First-principles data

r²SCAN+rVV10 run on cubic aluminum antimonide [#216], (110) surface plane finished: semi-local DFT electron affinity (EA) = 3.63 eV, semilocal IP = 5.02 eV; vs experiment: electron affinity = 3.65 eV (single crystal, (110) face, photoelectric threshold minus gap), ionisation energy = 5.15 eV (single crystal, (110) face, photoelectric threshold)
r²SCAN+D4 run on rhombohedral thorium zirconium iridium antimonide ThZrIr₂Sb₂ [#160] finished: magnetization M = 0.00 Bohr magnetons per atom
DFT (r2SCAN) run on triclinic calcium bismuth thorium oxide CaBi₂ThO₆ [#2] finished: calculated min. direct gap = 2.87 eV
DFT (PBE) run on tetragonal intermetallic TiCd [#129] finished: cell volume per atom = 19.2 Å³/atom; vs experiment: volume = 18.88 Å³/atom (diffraction)
PET-MAD, on structures that it relaxed and DFT didn't run on orthorhombic tantalum ruthenium arsenide TaRuAs [#62], (210) surface plane (remark: on (210), nearest to Ta) finished: dissociative adsorption barrier of gas-phase N₂ (MLIP, on MLIP-relaxed structures) = 1.10 eV, ΔE‡(N₂* dissociation, MLIP//MLIP) = 1.70 eV, ETS for N₂ dissociation (relaxed and evaluated with an ML potential) = 1.10 eV, E_ads(dissociated N₂, adjacent fragments, MLIP//MLIP) = -0.28 eV
DFT (r2SCAN) run on Ni2In2Ga [P-3m1] finished: E_form = -0.28 eV atom⁻¹
PBE run on Pt3Sn/Pt(111), 150 °C, 100 Pa finished: lowest second-layer exchange energy = 0.40 eV, energy barrier for O + H = 0.93 eV, activation energy for OH + H = 0.31 eV, log10 of the surface cleaning time in seconds = -2.42
DFT (r2SCAN) run on NbO2Br [Ama2] finished: calculated bandgap = 2.00 eV